Compound	Space group	System	experiment	Functional	Remark	Result
PbCu2O2	#15	-	-	the study of doping limits (r2SCAN, against HSE06's band edges)	-	n-type dopability limit below the conduction-band minimum (CBM) -0.15 eV; VBM-referenced Fermi energy at the hole-doping limit -0.35 eV
CaTi3O7	Pnma	La on Ca's site	-	the study of a defect in HSE06 (with r2SCAN's lattice and size correction)	-	donor ionisation energy EC − ED calculated with HSE06 0.39 eV; HSE06-calculated depth ΔE of the deepest defect level from the closer of Ec and Ev 0.39 eV
Cd5Ga2Se8	#119	-	-	G0W0 from r2SCAN (with r2SCAN's spin-orbit coupling added)	-	calculated smallest direct gap from G0W0 with spin-orbit coupling 1.94 eV; calculated G₀W₀+SOC gap difference Eg(direct) − Eg(fundamental) 0.00 eV
CaZnIn	#62	-	-	r²SCAN	-	atomic volume 24 Å^3/atom
ordered Mg0.25Zn0.75S	#215	-	Mg0.25Zn0.75S (alloy, P63mc): band gap = 3.95 eV (film, 300 K, optical transmission)	QSGW with the vertex	-	vertex-corrected QSGW band gap 4.32 eV; Eg^dir (QSGW + vertex) 4.32 eV
HfTi4N4	C2/m	(31-2) surface	-	the study of adsorption in HSE06 (starting from r2SCAN's structures)	-	energy of hydrogen adsorption with the Heyd–Scuseria–Ernzerhof (HSE06) functional -0.69 eV; energy of adsorption of OH from the Heyd–Scuseria–Ernzerhof (HSE06) functional -1.526 eV; HSE06 adsorption energy of H relative to that of OH 0.84 eV
AgCuHgGeS4	#82	-	-	HSE06	-	valence-band Nv*K* at the HSE06 level 1.4; HSE06 hole effective mass along the lightest direction 0.99 mₑ; HSE06 hole effective mass along the heaviest direction 0.99 mₑ; smallest HSE06-calculated vertical energy distance from the hole band to the next band near the VB edge 0.02 eV; assured HSE06 complexity factor for holes 1.4; assured hole DOS mass mdh calculated with the HSE06 hybrid functional 1.26 mₑ
Ba4CaCrSi8B4O28	#42	(1 0 0) surface	-	r²SCAN	-	surface energy 1.1 J m-2
TmCuAl	P-62m	(0001) surface	-	r²SCAN	-	surface energy 1.7 J m-2
CaNb2O6	#14	-	-	r²SCAN	-	magnetic moment 0.0 μ_B/atom
Si(CN2)2	#224	-	-	derived from HSE06, and from the study of self-trapping (r2SCAN, with the carrier's self-interaction removed), with any spin-orbit correction	-	calculated band gap (including any spin-orbit correction) minus the self-trapped hole level depth 4.89 eV
MgNiIn4	#63	(1 3 0) surface, spin polarisation off	-	r²SCAN	-	vacuum work function 4.0 eV
FeO	#15	-	-	r2SCAN+U	-	ΔG(*OH) 0.59 eV; OER overpotential 0.88 V; ΔG_O* − ΔG_OH* 2.11 eV; unsigned offset of the step free energy ΔG(OH → O) from 1.6 eV 0.51 eV
Ge3SeS2	#156	(11-22) surface	-	band alignment in G0W0 (on r2SCAN's bands)	a learned potential puts a cut that couldn't be used 0.10 J/m² lower	G0W0 ionization potential 5.14 eV; depth of the G0W0 quasiparticle conduction band edge below the vacuum level 4.41 eV; G0W0 driving force for photocatalytic hydrogen evolution at pH 7 -0.38 eV; depth of the G₀W₀ valence band maximum below the water oxidation level at pH 7 -0.12 eV; limiting driving force for water splitting at pH 7 on the most stable surface (G0W0) -0.38 eV
YSc3O6	#11	-	-	r²SCAN	-	self-trapped hole (STH) level above Ev 1.44 eV; self-trapping energy for holes 0.32 eV; energy level above the VBM of a hole self-trapped on O 1.44 eV
LaNi4Si	#65	-	-	r²SCAN	-	magnetic moment 0.0 μ_B/atom
Ag2SiTe2Se	#36	-	-	a search for surface states (r2SCAN+rVV10)	-	calculated extension of empty surface states into the gap from the conduction band edge 0.00 eV; calculated in-gap extent of occupied surface states above the bulk VBM 0.00 eV; calculated combined extension of occupied and unoccupied surface states into the gap 0.00 eV
Mg4Ga2N	#141	-	-	r²SCAN	-	ρ 3.69 g/cm³; energy relative to the most stable decomposition products -2 meV per atom; E_coh 2.91 eV/atom; density of states at the Fermi level 0.11 per eV per atom
Ag2GeSeS2	#36	-	-	r2SCANh	-	calculated min. direct gap 1.48 eV; bandgap calculated with spin–orbit coupling (SOC) 1.45 eV; ρ 5.08 g/cm³; energy relative to the most stable decomposition products 8 meV per atom
AgHgSe	#12	(0 2 1) surface	-	r²SCAN	-	surface energy 0.2 J m-2
Sc2CuGe	#11	(1 0 0) surface	-	r²SCAN	-	vacuum work function 3.1 eV
perovskite YRuO3	-	(0 1 1) surface	-	r²SCAN	-	surface energy 1.7 J m-2
SrNd2Al2O7	I4/mmm	-	-	HSE06 (on a learned potential's structures, which DFT didn't relax again where its forces were small, with any size correction from that potential's own relaxations, and in HSE06's lattice)	-	3D migration barrier of interstitial H (HSE06) 1.055 eV
In4GeSb2Te	#121	-	-	r²SCAN	-	calculated min. direct gap 0.06 eV